{"compound": "Ag2ZnSiSeTe3", "space_group": "Cm", "method": "TASK", "calculated smallest direct gap [eV]": 1.090}
{"compound": "PdP2", "space_group": "Pa-3", "system": "on the lattice of NiP2", "method": "HSE03", "calculated smallest direct gap [eV]": 1.448}
{"compound": "KNb3O9Rb2", "space_group": "P3m1", "system": "at 12 gigapascals", "method": "r2SCAN", "calculated smallest direct gap [eV]": 2.639}
{"compound": "Bi4O12Sn3", "space_group": "I4/mmm", "method": "HSE06+D3(BJ)", "calculated smallest direct gap [eV]": 3.546}
{"compound": "AsBaHfO8P", "space_group": "Cm", "system": "biaxial ε∥ = +0.8%, (100) plane", "method": "B3LYP", "calculated smallest direct gap [eV]": 6.729}
{"compound": "ramsdellite TiO2", "space_group": "Pnma", "system": "-1% biaxial strain in the (100) plane", "method": "GFN1-xTB (tight binding)", "calculated smallest direct gap [eV]": 2.025, "lab value": "unstrained TiO2 (anatase, I41/amd): smallest direct gap = 3.98 eV (experiment quoted from earlier work)"}
{"compound": "Cl4H2Si2", "space_group": "P21/c", "system": "at 1 gigapascals", "method": "rVV10", "calculated smallest direct gap [eV]": 4.362}
{"compound": "Cl6InPbSc", "space_group": "P312", "method": "LDA", "calculated smallest direct gap [eV]": 3.155}
{"compound": "CdZn4SeTe4", "space_group": "Cm", "system": "+2.4% shear strain between [0001] and [1-100]", "method": "r2SCAN", "calculated smallest direct gap [eV]": 0.803}
{"compound": "C12H8O2S", "space_group": "C2/c", "system": "at 0.5 gigapascals", "method": "HSE06+D3", "calculated smallest direct gap [eV]": 3.773}
{"compound": "Ca2AlTaO6", "space_group": "Fm-3m", "method": "PBEsol", "calculated smallest direct gap [eV]": 3.536}
{"compound": "rock-salt SZn", "space_group": "Fm-3m", "system": "biaxial ε∥ = -1.6%, (001) plane", "method": "HSE06", "remark": "doubtful", "calculated smallest direct gap [eV]": 3.310, "lab value": "unstrained SZn (zincblende, F-43m): band gap = 3.54 eV (300 K, direct)"}
{"compound": "Ag2F4Zn", "space_group": "I4/mmm", "method": "HSE06", "calculated smallest direct gap [eV]": 3.451, "hole mass (harmonic mean over directions) [m_e]": 2.265}
{"compound": "AuF6GaNa2", "space_group": "C2/m", "system": "biaxial ε∥ = -1%, (100) plane", "method": "WC", "calculated smallest direct gap [eV]": 3.111}
{"compound": "ordered GaP0.5As0.5", "space_group": "Cm", "method": "HSE06", "calculated smallest direct gap [eV]": 2.052, "lab value": "GaP0.5As0.5 (alloy, F-43m): smallest direct gap = 2.04 eV (polycrystal, 1e+17 carriers per cm³, 300 K, electroreflectance)"}
{"compound": "Cl5CuNa4", "space_group": "R3m", "method": "r2SCAN", "calculated smallest direct gap [eV]": 1.593}
{"compound": "H-type La2Si2O7", "space_group": "P-1", "system": "+1.5% uniaxial strain along [010]", "method": "HSE06", "calculated smallest direct gap [eV]": 6.807}
{"compound": "Bi4Pt4Ti3", "space_group": "I-42m", "system": "(100)-plane biaxial strain: +2%, cell clamped out of plane", "method": "r2SCAN", "calculated smallest direct gap [eV]": 0.959}
{"compound": "HfPtS3Te", "space_group": "P3m1", "method": "vdW-DF3-opt2", "remark": "doubtful: the gap is so narrow that the bands may be crossed or inverted", "calculated smallest direct gap [eV]": 0.832}
{"compound": "AuBrI3Sc", "space_group": "P1", "method": "rVV10", "calculated smallest direct gap [eV]": 2.197}
{"compound": "GaO6Y3", "space_group": "Cmc21", "system": "at 5 gigapascals", "method": "HSE06", "calculated smallest direct gap [eV]": 5.663, "median energy of the optical transitions [eV]": 11.14, "lab value": "GaO6Y3 (Cmc21) at ambient pressure: band gap = 5.49 eV (powder, UV-visible absorption)"}
{"compound": "SSi", "space_group": "C2/m", "method": "MN15", "calculated smallest direct gap [eV]": 2.401}
{"compound": "Bi2Te3", "space_group": "P-3m1", "system": "biaxial ε∥ = -2%, (0001) plane", "method": "PBEsol+D3(BJ)", "calculated smallest direct gap [eV]": 0.707, "lab value": "unstrained Bi2Te3 (R-3m): smallest direct gap = 0.18 eV"}
{"compound": "C10H10Cl4N2Pt", "space_group": "C2/m", "method": "DD-PBE0", "calculated smallest direct gap [eV]": 3.019}